1. rhombohedral Sr₂AuZn (No. 160): DFT-r2SCAN average volume per atom 34.8 Å^3/atom
2. hexagonal Fe₃N (No. 182): DFT-PBEsol average volume per atom 9.6 Å^3/atom [experiment: volume = 10.58 Å³/atom (diffraction)]
3. rhombohedral Mg₂Pb₃S₅ (No. 166), +2% axial strain in the [11̄00] direction: DFT (LDA) average volume per atom 21.8 Å^3/atom
4. monoclinic Ti₄MoWC₄ (No. 6): DFT-PBEsol average volume per atom 11.4 Å^3/atom
5. orthorhombic TiW₃CN₃ (No. 25): DFT-PBEsol average volume per atom 9.9 Å^3/atom
6. tetra-auricupride (AuCu): rMS-RPBEl average volume per atom 14.4 Å^3/atom [experiment: volume = 14.39 Å³/atom (diffraction)]
7. chalcopyrite CuAlTe₂: PET-OMAD-S (machine-learned potential) average volume per atom 27.0 Å^3/atom
8. cubic antiperovskite Ca₃SnO: vdW-DF2 average volume per atom 23.5 Å^3/atom [experiment: volume = 22.59 Å³/atom (diffraction)]
9. WRu3Co2 (P-6m2): rMS-RPBEl average volume per atom 13.1 Å^3/atom
10. Mg2HfO4 (Fd-3m): PET-MAD-S 1.6 (machine-learned potential) average volume per atom 11.3 Å^3/atom
11. tetragonal Sr₂NbO₄ (No. 139): HSEsol average volume per atom 14.2 Å^3/atom
12. scheelite-type CaMoO₄: DFT-PBEsol average volume per atom 12.8 Å^3/atom [experiment: volume = 12.98 Å³/atom (diffraction)]